Computed values

| Crystal | Case | Theory | Cell volume per atom [Å^3/atom] | experiment |
|---|---|---|---|---|
| beta-Si₃N₄ | under uniaxial strain of +2% in the [0001] direction | SevenNet-0 (machine-learned potential) | 10.8 | unstrained Si3N4 (P63/m): volume = 10.39 Å³/atom (150 K, diffraction) |